DFT results

Compound, Theory, Density of states within about 0.2 eV of the Fermi level [states/eV per atom], Mean Fermi velocity [10⁵ m/s], Spin polarisation near the Fermi level [%], Largest spin moment on one atom [μB], lab value
L12 Fe3Ge, vdW-DF2, 0.798, 2.846, -20.13, 2.278, "ordered moment = 2.2 μB (for Fe, magnetization and Mossbauer spectroscopy)"